First-principles data

AM05 predicts that Co2CuSn (space group Fm-3m) has a density of states within about 0.2 eV of the Fermi level of 0.891 states/eV per atom and a mean Fermi velocity of 2.404 10⁵ m/s.

N12 gives NbNi2Sn (space group Fm-3m) an elastic constant C44 of 78.88 GPa, a Poisson's ratio (Hill average) of 0.381, a longitudinal speed of sound in a polycrystal of 5.104 km/s, a transverse speed of sound in a polycrystal of 2.240 km/s and an elastic Debye temperature of 309.9 K. As measured, it has a Debye temperature of 208 K (calorimetric, low-temperature specific heat).

DFT-r2SCAN predicts that MnRuGe (space group P6_3/mmc) has a net moment of 1.20 μB per atom.

DFT-PBEsol gives Re4Fe7RhSi4 (space group P-43m) an energy of formation of -0.08 eV per atom.

DFT-r2SCAN predicts that AgAu6In2 (space group C2/m) has an energy of formation of -0.13 eV per atom.

vdW-DF3-opt1 gives spinel zinc gallate (-0.8% uniaxial strain along [001]) an energy relative to the unstrained cell of 0.375 meV/atom and a uniaxial stress, positive in tension of -1.114 GPa.

DFT-HSE06 predicts that molybdenum diphosphide (space group C2/m) (+1.2% uniaxial strain along [001]) has a volume of 14.4 Å³ per atom.

DFT-r2SCAN predicts that Y3NiZn2Al3 (space group P-62m) (-1% uniaxial strain along [0001]) has a calculated band gap of 0.00 eV.

PET-MAD-S 1.6 (machine-learned potential) predicts that NbAuGa (space group P-6m2) has an elastic constant C44 of 74.24 GPa, a highest zone-centre vibration of the computed cell of 217.8 cm⁻¹, a Poisson's ratio (Hill average) of 0.347, a longitudinal speed of sound in a polycrystal of 4.558 km/s, a transverse speed of sound in a polycrystal of 2.205 km/s and an elastic Debye temperature of 288.4 K.

DFT-PBEsol gives BeHgZn3Te5 (space group Imm2) a volume of 28.0 Å³ per atom.

mBJ gives LuGe3O6H3 (space group R3m) a hole mass (harmonic mean over directions) of 3.652 m_e.

DFT-r2SCAN gives CoIrGe2 (space group P21) an energy of formation of -0.10 eV per atom.

DFT-r2SCAN predicts that Ge3Si2C (space group Cm) (+1% biaxial strain in the (001) plane) has a lattice constant a of 12.40 Å, a lattice constant b of 3.664 Å, a lattice constant c of 5.206 Å, a density of 4.443 g/cm³, a mean distance to the nearest neighbour of 2.147 Å and a shortest distance from C to its first shell of neighbours of 2.021 Å.

DD-PBE0 predicts that Mg3Al2P4 (space group C2/c) (at 3 GPa) has a calculated smallest direct gap of 2.017 eV and a median energy of the optical transitions of 5.169 eV.

WC predicts that WMo2Pt2 (space group I4mm) has a calculated band gap of 0.00 eV.

DFT-HSE06 predicts that Cr2NbVO8 (space group Pmmm) (on the lattice of Ti2NbVO8) has a net moment of 0.50 μB per atom.

PET-OMat-S (machine-learned potential) predicts that Y2C3 (space group I-43d) (-1% uniaxial strain along [110]) has a volume of 14.0 Å³ per atom.

HSEsol gives Au2InBi (space group P4/mmm) (remark: doubtful: the k-mesh, or the interpolation on it, may be too coarse) a volume of 23.6 Å³ per atom.

DFT-r2SCAN gives TaW3Se6Te2 (space group P-6m2) (remark: doubtful: it includes the strain energy of another functional's geometry) an energy of formation of -0.51 eV per atom.

DD-r²SCANH predicts that BaTl2Se2O8 (space group R-3m) has a calculated band gap of 6.91 eV.

DFT-PBEsol gives Pb2SnCd2Te5 (space group R3m) an energy of formation of -0.31 eV per atom.

r²SCAN+D3(BJ)-ATM predicts that C6H5ClN2 (space group P-1) has a volume of 11.4 Å³ per atom. Measurements on C6H5ClN2 (P-1) find a volume of 12.61 Å³/atom (123 K, diffraction).

DFT-r2SCAN gives MnW5 (space group Cmmm) (spins alternating (110) planes) a net moment of 0.00 μB per atom.

SevenNet-l3i5 (machine-learned potential) gives C14 TaCo2 (+4.5% uniaxial strain along [11-20]) an energy relative to the unstrained cell of 15.66 meV/atom and a uniaxial stress, positive in tension of 8.727 GPa.